Within PBEsol, MnFePtNi3 (Pmmm) (2 + 2 superlattice) is found to have a calculated density of 11.27 g/cm3, a ⟨dNN⟩ of 2.492 Å, an a-axis length of 2.627 Å, a lattice parameter b of 10.37 Å, a cell parameter along the c axis of 10.43 Å and a mean bond length at the Fe site for 12-fold coordination of 2.512 Å.
GaAl2InAs2Sb2 (P1) was studied in HSE06, where its calculated density equals 4.831 g/cm3, its ⟨dNN⟩ equals 2.540 Å, its a-axis length equals 6.015 Å, its lattice parameter b equals 6.020 Å, its cell parameter along the c axis equals 7.335 Å and its mean bond length at the As site for 4-fold coordination equals 2.522 Å.
NiPtFe (P-6m2) was studied in PBEsol, where its calculated density equals 13.75 g/cm3, its ⟨dNN⟩ equals 2.435 Å, its a-axis length equals 4.074 Å, its cell parameter along the c axis equals 2.602 Å and its mean bond length at the Fe site for 11-fold coordination equals 2.581 Å.
Sc2TaNbN4 (R3m) (2 + 2 superlattice) was studied in r²SCAN, where its calculated density equals 7.975 g/cm3, its ⟨dNN⟩ equals 2.192 Å, its a-axis length equals 3.052 Å, its cell parameter along the c axis equals 65.01 Å, its mean bond length at the Nb site for 6-fold coordination equals 2.223 Å and its mean bond length at the Ta site for 6-fold coordination equals 2.218 Å.
Within r²SCAN, Cd5Cu (P4/mmm) is found to have a calculated density of 8.765 g/cm3, a ⟨dNN⟩ of 2.928 Å, an a-axis length of 3.099 Å, a cell parameter along the c axis of 12.34 Å and a mean bond length at the Cu site for 12-fold coordination of 2.871 Å.
AlPtW (P4/nmm) was studied in r²SCAN, where its calculated density equals 14.76 g/cm3, its ⟨dNN⟩ equals 2.714 Å, its a-axis length equals 2.745 Å, its cell parameter along the c axis equals 12.13 Å and its mean bond length at the Al site for 12-fold coordination equals 2.775 Å.
cubic BaZrO3 (Pm-3m) was studied in HSE06, where its calculated density equals 6.229 g/cm3, its ⟨dNN⟩ equals 2.270 Å, its a-axis length equals 4.193 Å and its mean bond length at the Zr site for 6-fold coordination equals 2.097 Å. In experiments on it, the density is 6.26 g/cm³ (cubic, theoretical (X-ray) density) and a = 4.192 Å (cubic perovskite, powder, 300 K, X-ray diffraction).
MgCu2-type Al2Sc was studied in r²SCAN, where its calculated density equals 3.047 g/cm3, its ⟨dNN⟩ equals 2.825 Å, its a-axis length equals 7.555 Å and its mean bond length at the Sc site for 16-fold coordination equals 3.167 Å. Experiment gives Al2Sc (Fd-3m) a density of 3.017 g/cm³ (X-ray density) and a = 7.58 Å (powder XRD).
laitakarite (Bi4Se2S) was studied in r2SCAN+D3(BJ), where its calculated density equals 8.130 g/cm3, its ⟨dNN⟩ equals 2.926 Å, its a-axis length equals 4.226 Å, its cell parameter along the c axis equals 40.64 Å and its mean bond length at the Se site for 3-fold coordination equals 2.875 Å. As measured, it has a density of 7.93 g/cm³ (laitakarite) and a = 4.225, c = 39.93 Å (laitakarite).
Within r²SCAN, ZnRu2Nb (P4/mmm) is found to have a calculated density of 10.25 g/cm3, a ⟨dNN⟩ of 2.657 Å, an a-axis length of 3.137 Å, a cell parameter along the c axis of 5.930 Å and a mean bond length at the Nb site for 8-fold coordination of 2.691 Å.
Within r²SCAN, Cr4TiHf (Pmma) (2 + 2 superlattice) is found to have a calculated density of 8.623 g/cm3, a ⟨dNN⟩ of 2.569 Å, an a-axis length of 4.913 Å, a lattice parameter b of 4.905 Å, a cell parameter along the c axis of 6.942 Å and a mean bond length at the Ti site for 16-fold coordination of 2.898 Å.
Within r²SCAN, Ag3Cu3Pt2 (R-3m) (1 + 1 superlattice) is found to have a calculated density of 12.74 g/cm3, a ⟨dNN⟩ of 2.738 Å, an a-axis length of 5.532 Å, a cell parameter along the c axis of 13.34 Å, a mean bond length at the Cu site for 12-fold coordination of 2.752 Å and a mean bond length at the Ag site for 12-fold coordination of 2.752 Å.
Within r2SCAN+D3(BJ), TaNbPt2Se6Te2 (P3m1) (1 + 1 superlattice) is found to have a calculated density of 8.263 g/cm3, a ⟨dNN⟩ of 2.586 Å, an a-axis length of 3.652 Å, a cell parameter along the c axis of 24.23 Å, a mean bond length at the Ta site for 6-fold coordination of 2.703 Å and a mean bond length at the Nb site for 6-fold coordination of 2.711 Å.
CoHf2Sb (P21/m) was studied in r²SCAN, where its calculated density equals 11.60 g/cm3, its ⟨dNN⟩ equals 2.593 Å, its a-axis length equals 5.609 Å, its lattice parameter b equals 3.735 Å, its cell parameter along the c axis equals 7.683 Å and its lattice angle β of the conventional cell equals 107.0 degrees.
Within r²SCAN, Ti4InPb (Amm2) (1 + 1 superlattice) is found to have a calculated density of 7.553 g/cm3, a ⟨dNN⟩ of 2.888 Å, an a-axis length of 4.290 Å, a lattice parameter b of 3.900 Å, a cell parameter along the c axis of 13.49 Å and a mean bond length at the Pb site for 10-fold coordination of 2.968 Å.
Within r²SCAN, VB (Pnma) is found to have a calculated density of 5.686 g/cm3, a ⟨dNN⟩ of 2.008 Å, an a-axis length of 5.653 Å, a lattice parameter b of 2.968 Å, a cell parameter along the c axis of 4.299 Å and a mean bond length at the V site for 7-fold coordination of 2.248 Å. Experimentally, VB (Cmcm) has a density of 5.6 g/cm³ (specific gravity).
Within PBEsol, CoPd2InSb (P-6m2) is found to have a calculated density of 9.925 g/cm3, a ⟨dNN⟩ of 2.607 Å, an a-axis length of 4.245 Å, a cell parameter along the c axis of 5.450 Å and a mean bond length at the Pd site for 11-fold coordination of 2.788 Å.
IrRuTi2 (Fm-3m) was studied in r²SCAN, where its calculated density equals 11.07 g/cm3, its ⟨dNN⟩ equals 2.666 Å, its a-axis length equals 6.158 Å and its mean bond length at the Ti site for 8-fold coordination equals 2.666 Å.
Within PBEsol, WCo (Pmma) is found to have a calculated density of 15.84 g/cm3, a ⟨dNN⟩ of 2.573 Å, an a-axis length of 4.248 Å, a lattice parameter b of 2.638 Å, a cell parameter along the c axis of 4.541 Å and a mean bond length at the W site for 12-fold coordination of 2.628 Å.
Within r²SCAN, Cr2TiTe2Se2 (P21/m) (2 + 2 superlattice) is found to have a calculated density of 5.875 g/cm3, a ⟨dNN⟩ of 2.636 Å, an a-axis length of 6.791 Å, a lattice parameter b of 3.797 Å, a cell parameter along the c axis of 12.39 Å and a lattice angle β of the conventional cell of 90.81 degrees.
Within r²SCAN, BiSnIn4Au4 (P3m1) (1 + 1 superlattice) is found to have a calculated density of 10.49 g/cm3, a ⟨dNN⟩ of 2.831 Å, an a-axis length of 4.469 Å, a cell parameter along the c axis of 14.42 Å, a mean bond length at the Sn site for 11-fold coordination of 3.228 Å and a mean bond length at the Bi site for 11-fold coordination of 3.349 Å.
Zn2Rh2Ir2TiTa (P-4m2) (1 + 1 superlattice) was studied in r²SCAN, where its calculated density equals 13.68 g/cm3, its ⟨dNN⟩ equals 2.654 Å, its a-axis length equals 4.188 Å, its cell parameter along the c axis equals 6.576 Å, its mean bond length at the Ta site for 12-fold coordination equals 2.770 Å and its mean bond length at the Ti site for 12-fold coordination equals 2.753 Å.
Ga2AuAgS4 (P2221) (2 + 2 superlattice) was studied in PBEsol, where its calculated density equals 5.612 g/cm3, its ⟨dNN⟩ equals 2.351 Å, its a-axis length equals 5.630 Å, its lattice parameter b equals 10.65 Å, its cell parameter along the c axis equals 5.650 Å and its mean bond length at the Ag site for 4-fold coordination equals 2.495 Å.
CsNaZn2AsP (P4mm) (1 + 1 superlattice) was studied in HSE06, where its calculated density equals 4.223 g/cm3, its ⟨dNN⟩ equals 2.772 Å, its a-axis length equals 4.188 Å, its cell parameter along the c axis equals 8.801 Å, its mean bond length at the P site for 4-fold coordination equals 2.481 Å and its mean bond length at the As site for 4-fold coordination equals 2.646 Å.